When KNaCaSn intermetallic (space group F-43m) (start: r²SCAN) is calculated with GW (G0W0 from r2SCAN), the calculated electronic band gap is 1.40 eV.

When KYGeS4 (space group P21, No. 4) is calculated with GW (G0W0 from r2SCAN), the calculated electronic band gap is 4.19 eV. In the lab, it shows a band gap of 3.15 eV.

We ran r²SCAN on Th(SeO3)2 (space group C2/c) and found that its calculated electronic band gap is 5.09 eV.

We ran r2SCAN+rVV10 on the copper scandium titanium sulfide CuScTi$_{2}$S$_{6}$ (space group P-31m) and found that its calculated electronic band gap is 0.11 eV.

When the rubidium neodymium tantalum oxide RbNdTa$_{2}$O$_{7}$ (space group P4/mmm) is calculated with HSE06 (remark: 4f levels left out), the calculated electronic band gap is 3.84 eV. Experiment gives RbNdTa2O7 (phase not stated) a band gap of 4.54 eV (powder).

We ran HSE06 on NbON (space group P3m1) and found that its calculated electronic band gap is 3.20 eV. Experimentally, NbON (P21/c) has a band gap of 2.1 eV (film).

When RbNa3PbO3 (space group P21) is calculated with HSE06, the calculated electronic band gap is 3.10 eV.

We ran HSE06 on Mn$_{4}$NaAsTe$_{3}$ (space group P4mm) and found that its calculated electronic band gap is 1.91 eV.